DFT results

formula & space group & case & theory & calculated E$_{gap}$ [eV] & experimental value \\
\hline
cubic Hf3N4 & I-43d & +1.5% uniaxial strain along [110] & r2SCAN & 1.3 & unstrained Hf3N4 (I-43d): band gap 1.8 eV (at an unstated temperature, by x-ray absorption and emission) \\